Calculated properties

niobium titanium germanide Nb<sub>2</sub>TiGe<sub>2</sub> (P4/mbm, No. 127) by MS1 -> calculated band gap 0.0 eV
chromium platinum boride Cr<sub>2</sub>Pt<sub>6</sub>B, (111) film, about 14 Å thick (on the ordered crystal's own axes), with V for the outermost Cr by DFT-HSE06 -> calculated band gap 0.0 eV
tantalum selenide TaSe<sub>2</sub> (Cmce, No. 64) by TM -> calculated band gap 0.0 eV [experimental value: TaSe2 (P63/mmc): band gap 0 eV (a metal, no gap)]
Ta-W-Mo compound TaW<sub>2</sub>Mo (Immm, No. 71), (010) surface plane, 6.7 Å film by DFT-PBEsol -> calculated band gap 0.0 eV
Ca3MgHg4As4 (P1) by DFT-HSE06 -> calculated band gap 0.5 eV
barium strontium tin fluoride BaSrSn<sub>2</sub>F<sub>12</sub> (R-3m, No. 166) by WC -> calculated band gap 4.8 eV
iridium phosphide IrP<sub>2</sub> (P2<sub>1</sub>/c, No. 14), (010) surface plane, 11.6 Å film by r2SCAN+D3(BJ)-ATM -> calculated band gap 0.2 eV [experimental value: bulk IrP2 (P21/c): optical gap 1.1 eV (300 K, direct)]
Be2Hf (P6/mmm), (11-20) surface, 5.7 Å film by DFT-HSE06 -> calculated band gap 0.0 eV
ordered Hf<sub>0.75</sub>Ti<sub>0.25</sub>P, (11-20) film, about 7 Å thick by vdW-DF3-opt2 -> calculated band gap 0.0 eV
ScTe (P4/nmm), (110) surface, 14.1 Å film by DFT-r2SCAN -> calculated band gap 0.0 eV
tantalum aluminum nitride TaAlN<sub>2</sub> (P3m1, No. 156) by DFT-HSE06 -> calculated band gap 0.0 eV
Sb<sub>2</sub>SSe<sub>2</sub> (R3m, No. 160), sheet, 1 layer by r2SCAN+D3(BJ) -> calculated band gap 0.9 eV [experimental value: Sb2SSe2 (alloy, Pnma): band gap 1.25 eV (nanostructure, optical absorption)]
VMoMn2Co12 (Imm2) by DFT-PBEsol (remark: doubtful) -> calculated band gap 0.0 eV
FeSc2Ge2 (Immm) by HISS -> calculated band gap 0.0 eV
titanium tantalum niobium carbide TiTaNb<sub>2</sub>C<sub>3</sub> (R3m, No. 160) by DFT-HSE06 -> calculated band gap 0.0 eV
Ba-Ag-Au-In compound Ba<sub>3</sub>Ag<sub>3</sub>AuIn<sub>2</sub> (Cm, No. 8) by DFT-r2SCAN -> calculated band gap 0.0 eV
copper tantalum oxide CuTa<sub>2</sub>O<sub>6</sub> (P-1, No. 2), (001) surface plane, 17.8 Å film by DFT-PBEsol (remark: not the ground state) -> calculated band gap 0.4 eV [experimental value: bulk CuTa2O6 (phase not stated): band gap 2.4 eV]
lead cadmium tin selenide Pb<sub>2</sub>Cd<sub>2</sub>SnSe<sub>5</sub> (R-3m, No. 166), (11-20) surface plane, 8.4 Å film by DFT-HSE06 -> calculated band gap 1.5 eV
Ge2SeTe (R3m) by DFT-HSE06 -> calculated band gap 0.5 eV
Mn-Pt-Fe compound MnPtFe<sub>10</sub> (P1, No. 1) by HSE12s -> calculated band gap 0.0 eV
Hf<sub>2</sub>TlC MAX phase(10-10), 5.7 Å film by DFT-HSE06 -> calculated band gap 0.0 eV
copper gallium sulfide CuGaS<sub>2</sub> (C2/m, No. 12) by DFT-HSE06 -> calculated band gap 1.5 eV [experimental value: CuGaS2 (chalcopyrite, I-42d): band gap 2.38 eV (298 K)]
Ti-Co compound Ti<sub>2</sub>Co (I4/mcm, No. 140) by DFT-HSE06 -> calculated band gap 0.0 eV [experimental value: Ti2Co (Fd-3m): band gap 0 eV (a metal, no gap)]
Au-Ag compound AuAg<sub>5</sub> (P-62m, No. 189), (10-10) surface plane, 4.3 Å film by DFT-r2SCAN -> calculated band gap 0.0 eV
Sc-Ru-Pt compound Sc<sub>3</sub>RuPt<sub>2</sub> (P-3m1, No. 164), (10-10) surface plane, 3.9 Å film by DFT-HSE06 -> calculated band gap 0.0 eV
Ba2PtPd (P21/m), (010) surface, 6.9 Å film by DFT-r2SCAN (remark: doubtful: the gap is so narrow that the bands may be crossed or inverted) -> calculated band gap 0.1 eV
Al<sub>5</sub>NP<sub>3</sub>As(100) (Imm2, No. 44), 7.5 Å film by DFT (LDA) -> calculated band gap 0.9 eV
GdPdBi (F-43m) by DFT-HSE06 (remark: doubtful: the gap is so narrow that the bands may be crossed or inverted) -> calculated band gap 0.1 eV [experimental value: band gap 0.08 eV (polycrystal, Arrhenius slope of high-temperature resistivity)]
Sr-Ag-Al compound SrAg<sub>2</sub>Al<sub>2</sub> (P4/nmm, No. 129), (110) surface plane, 4.4 Å film by DFT-HSE06 -> calculated band gap 0.0 eV
potassium lithium antimonide KLi<sub>2</sub>Sb, (010) film, about 14 Å thick (on the ordered crystal's own axes), with Na for the outermost Li by DFT-HSE06 -> calculated band gap 0.9 eV
LaIrRhSnP(100) (P4/nmm, No. 129), 6.2 Å film by PBEsol+DMFT -> calculated band gap 0.0 eV
PtNiSb4 (P2/m), (110) surface, 9.5 Å film by DFT-HSE06 -> calculated band gap 0.0 eV